Calculated properties

GGA-PBEsol run on SbAgSn2Al2 [P-6m2], on the lattice of SbAgSn2In2 finished: calculated electronic band gap = 0.00 eV
PET-OMat-S (machine-learned potential) run on GaRu2Al [Fm-3m] finished: bulk modulus K = 198 GPa
GFN1-xTB (tight binding) run on Ti6CN5 [C2/m], +1.5% biaxial strain in the (001) plane finished: volume per atom = 9.5 Å³/atom
GGA-PBEsol run on anatase-type SnO2 [I41/amd], -3% biaxial strain in the (100) plane finished: m_e* = 0.24 m₀; vs measured: unstrained SnO2 (P42/mnm): electron mass 0.3 m_e (density-of-states)
GGA-PBE run on Ge3As4 [P63/m] (remark: without LO-TO splitting) finished: highest Γ-point phonon frequency = 260 1/cm
DFT-LDA run on ZrHf3Si4 [Pm], at 2 GPa finished: density of states within about 0.2 eV of the Fermi energy = 0.224 states/eV per atom
PW91 run on Nb2Ta3Ru3 [R-3m], at 12 GPa finished: density of states within about 0.2 eV of the Fermi energy = 0.973 states/eV per atom
GGA-PBEsol run on rutile (titanium dioxide), +2% uniaxial strain along [001] finished: mean transverse strain ε_trans = -0.680 %
r²SCAN run on InGaSe2, sheet, +0.75% biaxial strain in its plane (remark: doubtful) finished: VBM depth below vacuum = 6.22 eV
HSE06@PBE run on zinc-blende boron phosphide [F-43m] finished: calculated electronic band gap = 1.97 eV; vs measured: band gap 2.0 eV (300 K)
GGA-PBEsol run on NiCu2 [Immm] (remark: doubtful) finished: density of states within about 0.2 eV of the Fermi energy = 0.567 states/eV per atom
PBEsol+U run on Sr2HfGeO6 [Fm-3m] (remark: doubtful) finished: hole effective mass m_h* harmonically averaged over directions = 1.153 m₀
GGA-PBEsol run on wurtzite boron nitride, +2% biaxial strain in the (11-20) plane, other dimensions held finished: calculated lowest direct bandgap = 7.875 eV; vs measured: BN (hexagonal (h-BN), P63/mmc): smallest direct gap 6.4 eV (film, 300 K, photocurrent spectroscopy)
GGA-PBEsol run on HgTaO3 [Pm-3m] finished: calculated electronic band gap = 0.00 eV
MACE-MPA-0+D3(BJ) (machine-learned potential) run on Ba2TiSnO6 [P4/mmm], +1.5% biaxial strain in the (001) plane finished: volume per atom = 13.8 Å³/atom
HSE run on CsCl-type cesium bromide finished: calculated lowest direct bandgap = 5.441 eV; vs measured: band gap 7.3 eV